First-principles data

rhombohedral ordered AlP0.4As0.4Sb0.2 (R3m) | GGA-PBEsol | mean atomic volume: 23.0 Å³ per atom
LiKO (R3m) | MACE-MPA-0 (machine-learned potential) | mean atomic volume: 15.6 Å³ per atom
orthorhombic indium tantalate (InTaO4) (Cmmm) | PET-OMat-S (machine-learned potential) | mean atomic volume: 12.8 Å³ per atom; vs experiment: InTaO4 (P2/c): volume 11.98 Å³/atom (diffraction)
rhombohedral CsKScInCl6 (R3) | SCAN+rVV10 | mean atomic volume: 30.8 Å³ per atom
InAlSe2 (C2/c) | GGA-PBEsol | mean atomic volume: 25.1 Å³ per atom
rhombohedral ordered In0.6Al0.4As0.8Sb0.2 (R3m) | r²SCAN | mean atomic volume: 27.4 Å³ per atom
InGa2AlP4 (P-42m) | GFN1-xTB (tight binding) | mean atomic volume: 22.9 Å³ per atom
rhombohedral HfPtS2 (R-3m) | HSE | mean atomic volume: 20.6 Å³ per atom